First-principles data

DFT-PBEsol gives ordered Sc<sub>0.75</sub>In<sub>0.25</sub>N in R-3m, no. 166 a volume per atom of 12 A^3/atom.
DFT-PBEsol predicts that InGaTe<sub>3</sub> in P6<sub>3</sub>/mmc, no. 194 has a volume per atom of 31 A^3/atom.
DFT-r2SCAN predicts that Sb in Pm-3m has a volume per atom of 29 A^3/atom. In the lab, Sb (Pm-3m) shows a volume of 31.55 Å³/atom (diffraction).
DFT-PBEsol gives AlScSi<sub>2</sub>O<sub>7</sub> in C2, no. 5 a volume per atom of 10 A^3/atom.
DFT-r2SCAN gives fluorite-type CoSi<sub>2</sub> in Fm-3m, no. 225 a volume per atom of 13 A^3/atom. In experiments on it, the volume is 12.87 Å³/atom (diffraction).
PBE+U gives Li<sub>2</sub>Cr<sub>6</sub>AgO<sub>12</sub> in P-3, no. 147 a volume per atom of 10 A^3/atom.
DFT-PBE gives Sn3CdZnSe5 in Cm a volume per atom of 26 A^3/atom.
DFT-r2SCAN gives Ge<sub>3</sub>C in P-4m2, no. 115 a volume per atom of 17 A^3/atom.
DFT-PBE gives ordered CdSe<sub>0.75</sub>S<sub>0.25</sub> in Pm-3m, no. 221 a volume per atom of 23 A^3/atom.
DFT-PBE gives NaSnP in P6<sub>3</sub>mc, no. 186 a volume per atom of 26 A^3/atom.
DFT-PBEsol predicts that Ba<sub>3</sub>LaSi<sub>8</sub> in Cmmm, no. 65 has a volume per atom of 24 A^3/atom.
DFT-r2SCAN gives Cr3Si-type Nb<sub>3</sub>Sb a volume per atom of 18 A^3/atom. Experimentally, Nb3Sb (Pm-3n) has a volume of 18.19 Å³/atom (diffraction).
DFT-PBEsol gives Co7Ru in Im-3m a volume per atom of 11 A^3/atom.
DFT-PBE predicts that AlSc<sub>2</sub>N<sub>3</sub> in P-3m1, no. 164 has a volume per atom of 10 A^3/atom.
GFN1-xTB (tight binding) predicts that ordered InP<sub>0.5</sub>As<sub>0.5</sub> in R3m, no. 160 ((0001)-plane biaxial strain: +1.2%) has a volume per atom of 28 A^3/atom.
DFT-PBE gives Ti4Cr2AlSn in R-3m a volume per atom of 16 A^3/atom.
DFT-PBEsol predicts that CoCO3 in R-3c has a volume per atom of 9 A^3/atom. In the lab, it shows a volume of 9.39 Å³/atom (diffraction).
DFT-PBE predicts that ordered Mg<sub>0.25</sub>Zn<sub>0.75</sub>Sn<sub>0.5</sub>Si<sub>0.5</sub>N<sub>2</sub> in C2, no. 5 (under uniaxial strain of +2.4% in the [100] direction) has a volume per atom of 12 A^3/atom.
SevenNet-l3i5 (machine-learned potential) gives ordered ZnSe<sub>0.5</sub>Te<sub>0.5</sub> in P3m1, no. 156 (under uniaxial strain of +3% in the [0001] direction) a volume per atom of 27 A^3/atom.
rigid-ion Morse (force field) gives ordered Mg<sub>0.75</sub>Zn<sub>0.25</sub>O in R-3m, no. 166 a volume per atom of 9 A^3/atom.
DFT-PBEsol gives CrB-type CaSi in Cmcm, no. 63 (external pressure of 4 GPa) a volume per atom of 22 A^3/atom. Experiment gives CaSi (Cmcm) at ambient pressure a volume of 24.22 Å³/atom (diffraction).
DFT-PBE gives wurtzite InN in P6<sub>3</sub>mc, no. 186 a volume per atom of 16 A^3/atom. Experiment gives InN (P63mc) a volume of 15.39 Å³/atom (diffraction).
MACE-MPA-0 (machine-learned potential) gives VTaSi<sub>2</sub> in R-3m, no. 166 a volume per atom of 15 A^3/atom.
DFT (LDA) predicts that ordered InAs<sub>0.5</sub>Sb<sub>0.5</sub> in C222, no. 21 (under uniaxial strain of -0.5% in the [100] direction) has a volume per atom of 24 A^3/atom.